Computed values

Formula; Symmetry; lab value; Method; Calculated E_gap [eV]
Ce₃Co₈P₆; Amm2; -; r2SCAN; 0.00
AgBiSe₄Sn₂; R3̄m; -; r2SCAN+rVV10; 0.00
CuGaGd; Pnma; -; r2SCAN; 0.00
B₆O₉Te₂Zr; P321; -; HSE06; 1.02
CaIn₂Se₄; Fd3̄m; -; HSE06; 1.84
SiSnTe₃; P3̄1m; -; HSE06; 0.00
S₂Sb₂Se; P2₁; S2Sb2Se (alloy, Pnma): band gap 1.42 eV (film, optical transmission); HSE06; 1.86
AgFSeSr; P4/nmm; -; HSE06; 2.02